Simulation summary

[HSE06] B₂PAs in R3m, No. 160, (10-10) biaxial strain, ε = -1.2%: calculated smallest direct gap = 3.723 eV, reciprocal of the direction-averaged inverse hole effective mass = 0.251 mₑ
[HSE06] Ba₂Sc₂S₅ in Ima2, No. 46, fixed Ba₂Lu₂S₅ cell: calculated Eg = 2.6 eV
[r2SCAN] BaIrRh₂In₄ in R-3m, No. 166, (11-20) biaxial strain, ε = +4.5%: c-axis length = 32.24 Å, ρ_calc = 8.592 g cm⁻³, mean nearest-neighbor separation = 2.847 Å, smallest first-neighbour distance of iridium = 2.770 Å, maximum distance from Ir to its first-shell neighbors = 2.887 Å, strain along the (11-20) plane normal = -2.764 %
[r2SCAN] Mn₁₄CrCo in P4/mmm, No. 123, under 4 GPa pressure: volume per atom = 10 Å3/atom
[r2SCAN] MgMn₂Zn₃S₂Se₄ in Cm, No. 8, fixed MgZn₃Cd₂S₂Se₄ cell: mean nearest-neighbor separation = 2.459 Å, average Mn-site bond length (4 nearest neighbors) = 2.541 Å
[SevenNet-l3i5 (machine-learned potential)] CsCl-type CoSi in Pm-3m, -0.8% uniaxial strain along [001]: volume per atom = 11 Å3/atom
[PET-MAD-S 1.6 (machine-learned potential)] WAlO₄ in C2/m, No. 12: volume per atom = 10 Å3/atom; vs measured: volume = 9.78 Å³/atom (diffraction)
[r2SCAN] CaSnTeO₆ in P312, No. 149, +3% [1-100] uniaxial strain: volume per atom = 14 Å3/atom
[DD-RSH-CAM] BaSiP₂O₈ in C2/m, No. 12, (001) biaxial strain, ε = -2.4%: calculated Eg = 9.8 eV
[GFN1-xTB (tight binding)] Si₂C₃ in R3m, No. 160 (remark: doubtful: it relaxed to a cell whose proportions differ from the given one's by over 8%): volume per atom = 11 Å3/atom
[HSE06] BaCa₃Ni₆Cu₂ in R3m, No. 160: density of states within about 0.4 eV of the Fermi energy = 0.402 states/eV per atom
[HSE06] CsCl-type PdIn, (111) biaxial strain, ε = +3%: density of states within about 0.2 eV of the Fermi energy = 0.263 states/eV per atom, average in-plane stress (tensile positive) = 5.693 GPa